Calculated properties

At the B3PW91 level, ScAg3As2O8 (C2/m) (under uniaxial strain of +3% in the [010] direction) shows a calculated minimum direct band gap of 3.138 eV.

According to hybrid DFT (HSE06), Ag2InGaTe4 (I-42m) has a calculated minimum direct band gap of 0.621 eV and a harmonic average of the effective mass of holes over crystal directions of 0.173 m_e. In experiments on AgGa0.5In0.5Te2 (alloy, I-42d), the band gap is 1.14 eV (film, optical absorption).